First-principles data

alpha-CaH2 was studied in vdW-DF-cx, where its formation energy per atom equals -0.65 eV atom⁻¹. Experiment gives CaH2 (Pnma) a formation enthalpy of -186.2 kJ/mol (298 K).
cubic SrF2 [Fm-3m] was studied in r2SCAN+rVV10, where its formation energy per atom equals -4.28 eV atom⁻¹. Experimentally, it has a formation enthalpy of -289 kcal/mol (298 K).
Within PBE0, orthorhombic V2Ag4O7 [Pbca] (remark: it relaxed far from the starting structure) is found to have a formation energy per atom of -1.39 eV atom⁻¹.
Within r2SCAN+rVV10, monoclinic In2Na2GeSe6 [Cc] is found to have a formation energy per atom of -0.82 eV atom⁻¹.
Within rVV10, TbVO4 [I41/amd] is found to have a formation energy per atom of -3.23 eV atom⁻¹.
MnBr2 [P-3m1] was studied in MACE-MPA-0 (a learned potential that was trained on PBE), at its own relaxed structure and not DFT's, where its formation energy per atom equals -0.81 eV atom⁻¹. When it is measured, the formation enthalpy is -384.9 kJ/mol (hexagonal, 298 K).
Within BLYP, B2 ZrCo [Pm-3m] is found to have a formation energy per atom of -0.35 eV atom⁻¹. Experimentally, it has a formation enthalpy of -71.6 kJ/mol, or -0.371 eV/atom (298 K, direct synthesis calorimetry).
Within DFT (PBEsol), Mn5Si3-type Y5Si3 is found to have a formation energy per atom of -0.77 eV atom⁻¹.
Within optB86b-vdW, BeAl6O10 [P21/c] is found to have a formation energy per atom of -3.19 eV atom⁻¹. Experiment gives BeAl6O10 (phase not stated) a formation enthalpy of -5624 kJ/mol (298 K).
orthorhombic CdHgSBr [Cmmm] was studied in r2SCAN, corrected for spin-orbit coupling, where its formation energy per atom equals -0.36 eV atom⁻¹.
monoclinic SbTeI [C2/m] was studied in DFT (PBE), where its formation energy per atom equals -0.23 eV atom⁻¹. Experimentally, it has a formation enthalpy of -55.9 kJ/mol (at 298 K, by electromotive force measurements).
Within revPBE, Pb4(BO3)2(SO4) [P21/c] is found to have a formation energy per atom of -1.54 eV atom⁻¹.